| Formula | Space group | Method | Computed bandgap energy [eV] | lab value |
|---|---|---|---|---|
| Li3CeNp2S6 | C2/m | hybrid DFT (HSE06) | 1.29 | - |
| C4H4BrKN2O3 | P21/c | hybrid DFT (HSE06) | 4.49 | - |
| orthorhombic Cl1 Tl1 | Cmcm | hybrid DFT (HSE06) | 3.02 | Cl1 Tl1 (CsCl structure, Pm-3m): band gap = 3.25 eV (4.2 K, indirect, X6+ to R6-) |
| SrSiF6 | R-3 | hybrid DFT (HSE06) | 9.91 | - |
| Y4TeSe3 | Pm-3m | hybrid DFT (HSE06) | 0.00 | - |
| Li2CaMnI6 | R3 | hybrid DFT (HSE06) | 4.23 | - |
| tetragonal Be1 Se1 | P4/nmm | hybrid DFT (HSE06) | 3.50 | Be1 Se1 (F-43m): band gap = 4.2 eV |
| monoclinic Li1 Na1 Se3 U1 | C2/m | hybrid DFT (HSE06) | 2.20 | - |
| monoclinic Ag1 Mn1 S2 | C2/m | hybrid DFT (HSE06) | 0.00 | - |
| rhombohedral As2 Ba1 Hf1 | R3̄m | hybrid DFT (HSE06) | 0.00 | - |
| AgAu2GaTe4 | I-42m | hybrid DFT (HSE06) | 0.00 | - |
| Sc8Ge3PTe4 | R-3m | DFT (r2SCAN) | 0.00 | - |
| hexagonal Li2 Se4 Ta1 V1 | P6̄m2 | hybrid DFT (HSE06) | 0.00 | - |
| triclinic C₆H₂O₂N₂Cl₂ | P1̄ | hybrid DFT (HSE06) | 2.49 | - |
| orthorhombic Fe1 Ge1 | Pnma | DFT (r2SCAN) | 0.00 | Fe1 Ge1 (hexagonal kagome (CoSn type), P6/mmm): band gap = 0 eV (metallic, no gap) |
| orthorhombic Co1 Cs1 S3 U1 | Cmcm | hybrid DFT (HSE06) | 1.81 | - |
| Mg2Ni3Rh | R-3m | DFT (r2SCAN) | 0.00 | - |
| orthorhombic Fr2 Ga1 Na1 P2 | Ibam | hybrid DFT (HSE06) | 1.77 | - |
| tetragonal Hg1 Po1 Sn1 | P4/nmm | hybrid DFT (HSE06) | 0.00 | - |
| Ni2IrSe4 | Imma | DFT (r2SCAN) | 0.00 | - |
| ZnMnBr4 | R-3m | r2SCAN+U+rVV10 | 3.51 | - |
| rhombohedral Bi₃CmO₆ | R3 | DFT (r2SCAN) | 2.63 | - |
| monoclinic Cr2 Mn1 Se4 | C2/m | hybrid DFT (HSE06) | 1.30 | - |
| Cr4V2O9 | P-3c1 | r2SCAN+U | 1.46 | - |
| orthorhombic Cd1 F7 Hf1 Tl1 | Cmcm | hybrid DFT (HSE06) | 6.36 | - |
| trigonal Ca2 Mg1 O3 | P3̄m1 | hybrid DFT (HSE06) | 5.73 | - |
| monoclinic Be1 Na2 O2 | P2₁/c | DFT (r2SCAN) | 3.51 | - |
| CaC2O4N4H6 | P21/c | r2SCAN+rVV10 | 5.18 | - |
| monoclinic Ag3 F8 Os1 | P2 | hybrid DFT (HSE06) | 1.46 | - |
| monoclinic Al2 Cl8 Sr1 | P2/c | hybrid DFT (HSE06) | 6.75 | - |
| Ca2AgAuP2 | P-6m2 | hybrid DFT (HSE06) | 0.00 | - |
| monoclinic Eu1 Ge2 Hf1 O7 | C2 | hybrid DFT (HSE06) | 1.48 | - |